First-principles data

Compound & Space group & Case & Theory & Remark & Result & experimental value \\
\hline
GaLa$_{2}$P & Cmcm & - & HSE06 & - & computed E$_{gap}$ 0.00 eV & - \\
CaSiF6 & R-3 & - & r²SCAN & - & net spin moment 0.00 μ_B/atom & - \\
Ag$_{2}$BaSe$_{2}$ & I4$_{1}$/amd & - & HSE06 & - & computed minimum direct band gap 2.84 eV & - \\
BeN$_{4}$WZn$_{2}$ & I-4 & - & HSE06 & - & computed E$_{gap}$ 3.60 eV & - \\
Mn3Co6Ge2P & Immm & - & r²SCAN & - & heat of formation -0.31 eV/atom & - \\
boron nitride & P6$_{3}$/mmc & - & diffusion Monte Carlo on cohesion (with LDA's fixed nodes) & - & cohesive energy E$_{coh}$ from diffusion quantum Monte Carlo 6.80 eV/atom & cohesive energy = 6.6 eV per atom (hexagonal) \\
Ag$_{3}$Bi$_{3}$GaSc & P4/mmm & treated as non-magnetic & r²SCAN+rVV10 & - & computed E$_{gap}$ 0.00 eV & - \\
GaIr$_{2}$Mn$_{4}$Ni (116) surface & I-4m2 & - & r²SCAN & - & surface formation energy 1.99 J/m² & - \\
Sn3Ge5 & P-1 & - & r²SCAN & - & net spin moment 0.00 μ_B/atom & - \\
O$_{5}$Pb$_{2}$Ti & Immm & - & r²SCAN+rVV10 & - & atomic volume 12.8 Å3/atom & - \\
Ga$_{2}$S$_{6}$V$_{3}$ & P-3m1 & - & r²SCAN & - & mass density 3.83 g/cm3; E$_{hull}$ (compound itself excluded from the hull) 56 meV atom⁻¹; E$_{coh}$ per atom 4.46 eV/atom & - \\
Ta2O2N & P63/m & - & r²SCAN & - & heat of formation -2.24 eV/atom & - \\
O$_{2}$Sn$_{3}$ & C2 & - & r²SCAN+rVV10 & - & atomic volume 21.5 Å3/atom & - \\
AlMoS$_{5}$Zr & P3 & - & r²SCAN+rVV10 & - & atomic volume 20.1 Å3/atom & - \\
AlIrMn$_{3}$ (102) surface & P2$_{1}$2$_{1}$2$_{1}$ & - & r²SCAN & - & surface formation energy 1.89 J/m² & - \\
B$_{2}$Ba$_{2}$F$_{14}$Si & P-1 & - & r²SCAN & - & atomic volume 12.7 Å3/atom & - \\
NbTe$_{4}$V & P-3m1 & double counting: fixed, kelvin: 600 & PBEsol+DMFT at 600 K with a fixed double counting, paramagnetic & - & paramagnetic DMFT band gap 0.0 eV; m*/m$_{DFT}$ from DMFT 1.90; DMFT electronic specific heat coefficient per formula unit 23.2 mJ/(mol K²); largest screened local moment along one axis from paramagnetic DMFT 1.20 Bohr magnetons; highest DMFT-calculated instantaneous local moment along the quantization axis 2.23 Bohr magnetons & - \\
CoN$_{5}$Ti$_{2}$Y$_{2}$ & P-1 & - & r²SCAN & - & net spin moment 0.00 μ_B/atom & - \\
Ag$_{2}$S$_{3}$SnZn & P1 & - & r²SCAN+rVV10 & - & heat of formation -0.44 eV/atom & - \\
Ba$_{3}$O$_{5}$Zr & C2/m & - & r²SCAN & - & net spin moment 0.00 μ_B/atom & - \\
CoLaO$_{5}$Sr$_{2}$ & Ccce & - & r²SCAN+U & - & mass density 5.59 g/cm3; E$_{hull}$ (compound itself excluded from the hull) 35 meV atom⁻¹ & - \\
CoFeC$_{2}$N$_{6}$H$_{12}$S$_{4}$ & P1 & - & r²SCAN+rVV10 & the magnetic order is undecided & net spin moment 0.04 μ_B/atom & - \\
Ta3O4N & P63/m & - & r²SCAN & - & atomic volume 11.9 Å3/atom & - \\
Al$_{3}$BO$_{6}$ & P-1 & - & r²SCAN & - & bulk modulus B 219 GPa & - \\
TiMoBe4 & P63/mmc & - & r²SCAN & - & shear modulus of elasticity 132 GPa; E 312 GPa & - \\
HfMn2C2 & P-1 & - & r²SCAN & the magnetic order is undecided & maximum magnetic moment on an individual atom 2.71 Bohr magnetons; net magnetization 0.99 T; magnitude of the spin polarisation of the Fermi-level density of states 8 %; energy of the lowest non-ferromagnetic order relative to the ferromagnetic state 0.0 meV per magnetic atom & - \\
FeMn$_{2}$Ru & P4/mmm & - & r²SCAN & - & bulk modulus B 141 GPa & - \\
Ca$_{3}$Cu$_{2}$Ru & P6$_{3}$/mcm & - & r²SCAN & - & atomic volume 24.3 Å3/atom & - \\
Ba$_{3}$GaN$_{5}$W & P2$_{1}$ & treated as non-magnetic & r²SCAN & - & mass density 6.56 g/cm3; E$_{coh}$ per atom 5.05 eV/atom & - \\
Br$_{7}$CdLi$_{7}$Mn$_{6}$S$_{7}$ & P3 & - & r²SCAN+U+rVV10 & - & net spin moment 0.00 μ_B/atom & - \\
Fe$_{2}$Mn$_{5}$S$_{8}$ & Aea2 & - & r²SCAN & - & net spin moment 1.00 μ_B/atom & - \\
troilite (iron(II) sulfide) & P-62c & - & r²SCAN+rVV10 & - & maximum magnetic moment on an individual atom 3.16 Bohr magnetons; net magnetization 0.00 T; energy of the lowest non-ferromagnetic order relative to the ferromagnetic state -297 meV per magnetic atom & ordered moment = 3.21 μB (for Fe) \\